Calculated properties

Crystal  Symmetry  Case  observed  Functional  Remark  Result
high-temperature hexagonal barium aluminum oxide  -  +2.4% biaxial strain in the (0001) plane  BaAl2O4 (P63): optical gap 6.5 eV (roughly, at 10 K, by ultraviolet excitation spectroscopy, on a powder)  DFT-HSE06  -  theoretical band gap 5.4 eV
MnPt2PdCo2  P4mm  -  -  r2SCAN+rVV10  doubtful  volume 14 Å³ per atom
ordered SnSe0.5Te0.5  -  nanosheet  -  rev-vdW-DF2  -  theoretical smallest direct gap 0.473 eV
ordered In0.5Ga0.5Se  P4/mmm, No. 123  -  -  PET-OMat-S (machine-learned potential)  -  formation energy -0.4 eV per atom